[DFT (LDA)] MgMnTeO6 (P312) (remark: not the ground state): calculated max. energy gap near EF = 0.832 eV, calculated energy gap between occupied and unoccupied states = 0.832 eV
[WC] YAl2InN4 (P2/m): conduction-band effective mass = 0.30 m₀
[HSEsol] W2TiMoSi4 (Pmm2, No. 25), indium on the silicon site (next to 4 Mo, 6 Si and 2 W), 1 out of 16: electronic DOS in a window of about ±0.4 eV centered on the Fermi energy = 0.354 states/eV per atom
[MS1] Cd2STe (Pmc2_1, No. 26), (010) surface, slab thickness = 22.5 Å (remark: doubtful: it includes the strain energy of another functional's geometry): specific surface energy = 0.2 J/m2
[rSCAN] SrS3 (strontium trisulfide) (Aea2, No. 41), (100) surface, slab thickness = 13.5 Å: IP = 4.7 eV
[DFT-r2SCAN] NiB (nickel monoboride) (Cmcm, No. 63): average volume per atom = 8 A^3/atom; vs experiment: volume = 8.02 Å³/atom (diffraction)
[DFT-r2SCAN] Ca3TlN (Pm-3m), neutral Ca interstitial, 40-atom cell: electronic DOS in a window of about ±0.4 eV centered on the Fermi energy = 0.611 states/eV per atom
[DFT-PBEsol] HfRhCoIn (I-4m2, No. 119), palladium on the rhodium site, 1 out of 8: unit-cell parameter a = 4.465 Å, c-axis length = 6.299 Å, average bond length at the dopant site (8 nearest neighbors) = 2.744 Å, volumetric strain based on volume per atom = 0.324 %
[vdW-DF2] Sr2Ag4ZnAl3 (P-4m2, No. 115), thallium on the aluminum site (4-fold site), 1 out of 12 (remark: doubtful: it includes the strain energy of another functional's geometry): substitution energy = 0.5 eV
[DFT-PBEsol] TaAu (P4/mmm, No. 123), (110) surface, slab thickness = 12.2 Å: WF = 4.4 eV
[DFT-PBEsol] Sc6PtBi2 (P31m, No. 157), neutral interstitial platinum, 27-atom supercell: electronic DOS in a window of about ±0.4 eV centered on the Fermi energy = 1.008 states/eV per atom
[PET-OMat-S (machine-learned potential)] CaPtSn (P-62m, No. 189), (10-10) surface, slab thickness = 12.7 Å: specific surface energy = 0.8 J/m2